Simulation summary

Q: What does BLYP give for zirconium tin carbide MAX phase?
A: The volume is 19 Å³/atom.

Q: What does OFR2 give for 2H-molybdenum diselenide?
A: The volume is 21 Å³/atom.

Task: estimate the rVV10 result for alpha-zirconium.
Answer: volume 24 Å³/atom
When Zr (P63/mmc) is measured, the volume is 23.28 Å³/atom (diffraction).

Task: estimate the rVV10 result for Heusler MnRu2Si [Fm-3m].
Answer: volume 13 Å³/atom

Task: estimate the optB88-vdW result for tetragonal zinc phosphide.
Answer: volume 19 Å³/atom
When it is measured, the volume is 18.59 Å³/atom (diffraction).

Task: estimate the HSE06 result for tetragonal As2Na2OTi2 [I4/mmm].
Answer: volume 18 Å³/atom

Task: estimate the PBE+D3 result for cubic YB6 (yttrium hexaboride) [Pm-3m].
Answer: volume 10 Å³/atom

Task: estimate the PBE+D3 result for CaCu5-type lanthanum pentanickel [P6/mmm].
Answer: volume 14 Å³/atom
As measured, it has a volume of 14.46 Å³/atom (diffraction).

Task: estimate the r2SCAN result for trigonal BiTeI (bismuth telluride iodide) [P3m1].
Answer: volume 41 Å³/atom

Task: estimate the AM05 result for tetragonal EuSe2 (europium diselenide) [I4/mcm].
Answer: volume 25 Å³/atom

Q: What does AM05 give for orthorhombic LaPt [Cmcm]?
A: The volume is 24 Å³/atom.

Q: What does vdW-DF3-opt2 give for Tl2Hg3Te4 [C2/c]?
A: The volume is 32 Å³/atom.
In experiments on it, the volume is 31.42 Å³/atom (293 K, diffraction).